DFT results

compound & space group & case & functional & result & experiment \\
\hline
monoclinic Br$_{3}$Rh & C2/m & freestanding sheet, layer count 4 & r2SCAN+D3(BJ) & electron affinity 4.81 eV & - \\
CuH$_6$N$_2$Br & C2/c, monoclinic & - & r2SCAN+D3(BJ) & lattice constant a 6.732 Å; lattice constant b 12.58 Å; lattice constant c 5.651 Å & a = 6.602, b = 12.879, c = 5.861 Å (single crystal, 100 K, single-crystal diffraction, on the paper's own axes) \\
Ta2NiGe & P21/m & (001) surface, 13.1 Å film & DFT (PBEsol) & density of states within about 0.2 eV of the Fermi level 0.752 states/eV per atom & - \\
monoclinic CdSe & C2 & - & DFT (PBEsol) & calculated band gap 0.00 eV & CdSe (α, P63mc): band gap = 1.74 eV (298 K) \\
tetragonal PtRh$_{4}$ & I4/m & - & DFT (PBEsol) & lowest optical phonon at the zone centre (negative if imaginary) 157.2 cm⁻¹ & - \\
cubic Al$_{3}$Co$_{2}$Si & Fd$\bar{3}$m & neutral C interstitial (C$_\text{i}$), calculated in a cell of 24 atoms & AM05 & density of states within about 0.4 eV of the Fermi level 0.461 states/eV per atom & - \\
trigonal ClCrS & P3m1 & - & GW (G0W0@r2SCAN) & calculated band gap 2.72 eV & - \\
MgMnPtRh & - & (110)-oriented film, approx. thickness 9 Å, Zn instead of the outermost Mg & HISS & calculated band gap 0.00 eV & - \\
AgCuIn2Te4 & I-42m & - & DFT (r2SCAN) & elastic constant C44 24.51 GPa; Poisson's ratio (Hill average) 0.327; longitudinal speed of sound in a polycrystal 3.423 km/s; transverse speed of sound in a polycrystal 1.734 km/s; elastic Debye temperature 182.2 K & - \\
cubic PoSn & F$\bar{4}$3m & (110) surface plane, 5.1 Å slab & DFT (PBEsol) & surface energy 0.13 J/m² & - \\
triclinic GaSe$_{2}$ & P$\bar{1}$ & freestanding sheet, layer count 4 & r2SCAN+D3(BJ) & electron effective mass 0.29 electron masses & - \\
tetragonal CHfN$_{2}$Zr$_{2}$ & I4/mmm & substitutional O on the C site (OC), 1 out of 5 & AM05 & density of states within about 0.4 eV of the Fermi level 0.300 states/eV per atom & - \\